Simulation summary

When TlHf2V3O12 (space group R-3c, No. 167) is calculated with DFT-r2SCAN, the mean atomic volume is 16.9 Å3/atom. We ran DFT-r2SCAN on ZrSnO4 (space group Pmmm, No. 47) and found that its mean atomic volume is 12.5 Å3/atom. When NaAg3Sc4S8 (space group R3m, No. 160) is calculated with DFT-r2SCAN, the mean atomic volume is 20.7 Å3/atom. When Mo8O15N (space group P1, No. 1) is calculated with DFT-r2SCAN, the mean atomic volume is 11.0 Å3/atom. When GaSiAs (space group P212121, No. 19) is calculated with r²SCANh, the mean atomic volume is 20.1 Å3/atom. When In4B9Se9 (space group P-1, No. 2) is calculated with DFT-r2SCAN, the mean atomic volume is 26.0 Å3/atom. We ran DFT-r2SCAN on PbMoO4 (space group P21/c, No. 14) and found that its mean atomic volume is 15.2 Å3/atom. Experiment gives PbMoO4 (I41/a) a volume of 14.88 Å³/atom (diffraction). When Ba6Ag2Zn (space group Fmmm) is calculated with r²SCAN+rVV10, the mean atomic volume is 42.5 Å3/atom. When Zr2Al5Si (space group P21/m, No. 11) is calculated with DFT-r2SCAN, the mean atomic volume is 17.0 Å3/atom. We ran DFT-r2SCAN on Sc2Ti3Ni4ZnSn5 (space group Imm2, No. 44) and found that its mean atomic volume is 18.3 Å3/atom. We ran DFT-r2SCAN on L12 MgAl3 and found that its mean atomic volume is 17.3 Å3/atom. We ran r²SCAN+rVV10 on MoO3 (space group P31m, No. 157) and found that its mean atomic volume is 15.2 Å3/atom. In experiments on MoO3 (Pnma), the volume is 12.69 Å³/atom (diffraction). When Ga3GeSbAs2 (space group Pmn21, No. 31) is calculated with r²SCAN+rVV10, the mean atomic volume is 24.1 Å3/atom. We ran r²SCAN+rVV10 on WSeS (space group P-6m2, No. 187) and found that its mean atomic volume is 19.4 Å3/atom. We ran r²SCAN+rVV10 on Ca3SnSe2S2 (space group P4/mmm) and found that its mean atomic volume is 24.7 Å3/atom. We ran HSE06+D3 on CdGa2SnP4 (space group Pc, No. 7) and found that its mean atomic volume is 21.9 Å3/atom. We ran DFT-r2SCAN on ordered Ga0.5Al0.5F3 (space group Imma, No. 74) and found that its mean atomic volume is 14.9 Å3/atom. We ran DFT-r2SCAN on KSe3 (space group C2/m) and found that its mean atomic volume is 30.4 Å3/atom. We ran DFT-r2SCAN on Tc3N (space group P63/mmc, No. 194) and found that its mean atomic volume is 11.9 Å3/atom. When C29H4 (space group P-1, No. 2) is calculated with DFT-r2SCAN, the mean atomic volume is 8.7 Å3/atom. We ran r²SCAN+rVV10 on NaBi3 (space group Cmmm) and found that its mean atomic volume is 32.0 Å3/atom. We ran r²SCAN+rVV10 on LiLa3Y3Al3Se14 (space group P1, No. 1) and found that its mean atomic volume is 24.9 Å3/atom. We ran DFT-r2SCAN on Ra3SiO (space group Pnma, No. 62) and found that its mean atomic volume is 34.2 Å3/atom. We ran DFT-r2SCAN on MgAl3Si5 (space group P-43m) and found that its mean atomic volume is 21.1 Å3/atom.